compound & space group & system & theory & result & expt. \\
\hline
F$_6$HgRbSc & P312, no. 149 & uniaxially strained by -2.4% along [11-20] & vdW-DF-C09 & volume 18.6 Å³/atom & - \\
CdZn5S6 & R3m & - & DFT-r2SCAN & volume 20.5 Å³/atom & - \\
LaAlO3 & Imma & - & DFT-r2SCAN & lowest optical phonon at the zone centre (negative if imaginary) 13.14 cm⁻¹ & - \\
Ba2BiSb2 & Immm & - & DFT-PBEsol & lattice constant a 4.748 Å; lattice constant b 7.508 Å; lattice constant c 9.953 Å; density 6.806 g/cm³; mean distance to the nearest neighbour 3.300 Å & a = 4.803, b = 7.688, c = 9.9 Å (293 K, diffraction, on the paper's own axes) \\
Ir$_3$MoRu$_3$W & Amm2, no. 38 & - & DFT-PBEsol & formation energy -0.28 eV/atom & - \\
CdAlAsTe & R3m & - & PET-OMAD-S (machine-learned potential) & elastic constant C44 20.17 GPa; Poisson's ratio (Hill average) 0.308; longitudinal speed of sound in a polycrystal 4.013 km/s; transverse speed of sound in a polycrystal 2.112 km/s; elastic Debye temperature 231.9 K & - \\
Cu$_2$MgY & Fm-3m, no. 225 & - & PET-OMAD-S (machine-learned potential) & bulk modulus 73 GPa & - \\
CoSiV & F-43m, no. 216 & biaxially strained by +0.8% in the (001) plane & DFT-HSE06 & calculated band gap 1.35 eV & - \\
SnO & Pca21 & at 6 GPa & r2SCAN+rVV10 & lattice constant a 5.243 Å; lattice constant b 5.471 Å; lattice constant c 4.320 Å; density 7.221 g/cm³; mean distance to the nearest neighbour 2.118 Å; shortest distance from Sn to its first shell of neighbours 2.118 Å & SnO (cubic or tetragonal) at ambient pressure: density = 6.446 g/cm³ \\
CdMg$_3$O$_4$ & P-6m2, no. 187 & - & DFT-PBEsol & volume 12.4 Å³/atom & - \\
Sc2CuSi2 & P4/mbm & on the lattice of Sc2AgSi2 & WC & density of states within about 0.2 eV of the Fermi level 0.526 states/eV per atom & - \\
MoW$_3$ & Immm, no. 71 & - & rev-vdW-DF2 & volume 15.8 Å³/atom & - \\